Q: What does r²SCAN with HSE06 band edges give for a vacant W site in monoclinic YWN3 (space group P2_1/m, monoclinic)?
A: The no-phonon line energy for hole trapping by the defect in charge state +1 is 1.65 eV, the relaxation energy for hole capture in charge state +1 is 0.63 eV, the mean phonon energy ħω for hole capture at q = +1 is 78 meV, the classical hole capture barrier from the configuration coordinate diagram (initial charge +1) is 0.41 eV, the luminescence band maximum for radiative capture of a hole by the defect with charge +1 is 1.02 eV and the FWHM at 300 K of the luminescence from hole capture by a centre of charge +1 is 0.55 eV.

Q: What does r²SCAN+rVV10 with HSE06 band edges give for interstitial Si in Al2SiTe (space group I-42d) (in the growth that favours it most)?
A: The formation energy for EF in the middle of the band gap is 2.93 eV.

Task: estimate the HSE06 hybrid DFT result for a pair made of a Mg-for-Zn substitution and a W-for-In substitution in monoclinic indium gallium zinc oxide (space group P2/m, monoclinic) (ordered alloy).
Answer: net spin moment at charge +2 1 Bohr magnetons and net spin moment at charge +1 2 Bohr magnetons

Task: estimate the HSE06 hybrid DFT result for a vacant Zn site in cubic ZnBe3Te4 (space group P-43m, cubic).
Answer: trap level Et − Ev (−1/−2) 0.73 eV and trap depth Ec − Et (−1/−2) 1.98 eV

Q: What does r2SCAN meta-GGA give for vacancy-assisted diffusion of substitutional Cl on S sites in zinc-blende ZnS (q=+1) (remark: this method missed its lab check)?
A: The Em (3D) is 2.66 eV.

Q: What does HSE06 hybrid DFT give for F on O's site next to N on O's site in rutile GeO2 (space group P42/mnm)?
A: The metastable trap level Et − Ev (+3/+2) is 0.17 eV and the metastable trap depth Ec − Et (+3/+2) is 3.57 eV.

Q: What does r²SCAN+rVV10 with HSE06 band edges give for Fe on Mg's site in MgCd7Te8 (space group F-43m)?
A: The number of singly occupied orbitals in the +1 charge state is 5, the number of singly occupied orbitals in the 0 charge state is 4 and the number of singly occupied orbitals in the -1 charge state is 3.

Task: estimate the r²SCAN with HSE06 band edges result for interstitial La in H-type La2Si2O7 (space group P-1) (in the growth that favours it most) (remark: further charges may be stable).
Answer: formation energy for EF in the middle of the band gap 3.47 eV

Q: What does r2SCAN meta-GGA give for the hexagonal Zr2Al3C4 (10-10) surface (space group P6_3/mmc, hexagonal) (terminated by Al2C (out of Al4C4) over AlC2 (out of Zr2AlC2), 2 Zr (out of Zr2AlC2), Al2C3 (out of Al4C4) and Zr2AlC2)?
A: The surface energy per unit area is 2.16 J m-2.

Task: estimate the r2SCAN meta-GGA result for the thortveitite-type indium digermanate (111) surface (terminated by O over InO).
Answer: surface energy per unit area 1.12 J m-2

Q: What does r²SCAN with HSE06 band edges give for Bi on Pb's site in Pb2NbO2(SeO3)2Cl (space group P21) (site 2a at 0.31 0.45 0.52, in the growth that favours it most) (remark: further charges may be stable)?
A: The formation energy at the VBM for charge state +1 is -1.77 eV.

Task: estimate the r2SCAN meta-GGA result for the rutile magnesium difluoride (110) surface (terminated by F over Mg2F2).
Answer: surface energy per unit area 0.78 J m-2

Task: estimate the r²SCAN+rVV10 result for triclinic C7H7LaN2O8 (space group P-1, triclinic).
Answer: nearest-neighbour O–H distance 0.98 Å, nearest-neighbour C–H distance 1.08 Å, nearest-neighbour C–O distance 1.25 Å, nearest-neighbour C–N distance 1.33 Å and nearest-neighbour La–O distance 2.51 Å

When CrNbF6 (I4/mmm) is measured, the volume is 16.22 Å³/atom (293 K, diffraction).
Task: estimate the r²SCAN+U result for tetragonal CrNbF6 (space group I4/mmm, tetragonal).
Answer: average volume per atom 17.2 A^3/atom

Task: estimate the r²SCAN with HSE06 band edges result for a Si-on-Al antisite in monoclinic Al4SiO8 (space group C2/m, monoclinic) (Wyckoff position 4i (0.46, 0, 0.28), at the chemical potential limit that most favours the defect).
Answer: formation energy for EF in the middle of the band gap -0.09 eV

Q: What does r²SCAN+U give for the tetragonal Ca3Mn2O6 (101) surface (space group I4/mmm, tetragonal) (terminated by MnO over O)?
A: The empty surface state depth below EC is 0.36 eV and the isotropic surface stress f (tensile positive) is 1.5 N/m.